Task: estimate the DFT-r2SCAN result for Hf2V2GeSi (space group P4mm, No. 99).
Answer: density of states within about 0.4 eV of the Fermi level 0.431 states/eV per atom

Task: estimate the DFT-PBE result for Y3Pd4 (space group R-3).
Answer: density of states within about 0.4 eV of the Fermi level 0.523 states/eV per atom

Q: What does DFT-PBE give for a neutral missing S atom (v_S) (site 1 of 2) in Nb2S2SeTe (space group P3m1, No. 156) (24 atoms/cell) (remark: doubtful)?
A: The density of states within about 0.4 eV of the Fermi level is 0.687 states/eV per atom.

Task: estimate the PBE+SOC result for ordered Sn0.375Si0.125Ge0.5 (space group P-43m, No. 215).
Answer: density of states within about 0.4 eV of the Fermi level 0.058 states/eV per atom

Q: What does r2SCAN+D3(BJ)-ATM give for TiNbCN (space group P-1, No. 2)?
A: The density of states within about 0.4 eV of the Fermi level is 0.339 states/eV per atom.

Q: What does DFT-PBEsol give for Au2InGa2 (space group P63/mmc)?
A: The density of states within about 0.4 eV of the Fermi level is 0.325 states/eV per atom.

Q: What does DFT-PBEsol give for ReMoO6 (space group P4mm) (remark: doubtful)?
A: The density of states within about 0.4 eV of the Fermi level is 0.164 states/eV per atom.

Q: What does DFT (LDA) give for rock-salt TaC (space group Fm-3m) (remark: doubtful)?
A: The density of states within about 0.4 eV of the Fermi level is 0.304 states/eV per atom.

Task: estimate the DFT (LDA) result for Ga5N4As (space group Cm, No. 8).
Answer: density of states within about 0.4 eV of the Fermi level 0.052 states/eV per atom

Q: What does AM05 give for L10 NiPt (space group P4/mmm, No. 123)?
A: The density of states within about 0.4 eV of the Fermi level is 1.544 states/eV per atom, the spin polarisation near the Fermi level is -42.13 % and the largest spin moment on one atom is 0.726 μB.
In the lab, Ni0.5Pt0.5 (alloy, Fm-3m) shows an ordered moment of 0.28 μB (for Ni, magnetic diffuse neutron scattering).

Q: What does DFT-PBEsol give for a Nb atom occupying a Lu lattice site (Nb_Lu) in Lu2CoAl8 (space group Cmmm, No. 65) (1 out of 6)?
A: The density of states within about 0.4 eV of the Fermi level is 0.334 states/eV per atom.

Task: estimate the DFT-PBEsol result for C substituting for N (site 3 of 3) in HfTi4N5 (space group R-3m) (6.67% C).
Answer: density of states within about 0.4 eV of the Fermi level 0.381 states/eV per atom

Q: What does TPSS give for TiMoS4 (space group P-6m2)?
A: The density of states within about 0.4 eV of the Fermi level is 0.210 states/eV per atom.

Q: What does DFT-PBE give for a neutral missing Sb atom (v_Sb) in InAlPSb (space group R3m, No. 160) (28 atoms/cell)?
A: The density of states within about 0.4 eV of the Fermi level is 0.337 states/eV per atom.

Task: estimate the DFT-PBEsol result for Y substituting for Hf in Hf2CSn MAX phase (space group P63/mmc) (6.25% Y).
Answer: density of states within about 0.4 eV of the Fermi level 0.321 states/eV per atom

Task: estimate the DFT (LDA) result for Sc2HfZrCo4In2 (space group Amm2, No. 38).
Answer: density of states within about 0.4 eV of the Fermi level 0.979 states/eV per atom and energy of mixing from ScZrCo2In and ScHfCo2In in the Cmmm structure 0.270 meV/atom

Q: What does PBE+D3(BJ) give for ZrMoS3Te (space group P3m1) (remark: doubtful)?
A: The density of states within about 0.4 eV of the Fermi level is 0.222 states/eV per atom.

Task: estimate the DFT-PBE result for a Co atom occupying a Fe lattice site (Co_Fe) in LaFeSi (space group P4/nmm, No. 129) (1 out of 8).
Answer: density of states within about 0.4 eV of the Fermi level 0.800 states/eV per atom

Q: What does DFT-PBEsol give for a P atom occupying a C lattice site (P_C) in Si2CGe (space group Pmn2_1, No. 31) (x_P = 25%)?
A: The density of states within about 0.4 eV of the Fermi level is 0.115 states/eV per atom.

Q: What does PBE+D3(BJ) give for 4H-NbSe2 (space group P-6m2) (remark: doubtful)?
A: The density of states within about 0.4 eV of the Fermi level is 0.703 states/eV per atom.

Task: estimate the DFT (LDA) result for In substituting for Sn in Ni3Cd2Sn2 (space group C2/m) (10% In).
Answer: density of states within about 0.4 eV of the Fermi level 0.609 states/eV per atom

Q: What does DFT-PBEsol give for Ga6N3P2As (space group P3m1, No. 156)?
A: The density of states within about 0.4 eV of the Fermi level is 0.082 states/eV per atom.

Task: estimate the DFT (LDA) result for PdCo3Si8 (space group Cmmm, No. 65).
Answer: density of states within about 0.4 eV of the Fermi level 0.263 states/eV per atom

Task: estimate the DFT-r2SCAN result for an Al atom occupying a Cd lattice site (Al_Cd) in Li2CdPb (space group Fm-3m, No. 225) (1 out of 8) (remark: doubtful).
Answer: density of states within about 0.4 eV of the Fermi level 0.254 states/eV per atom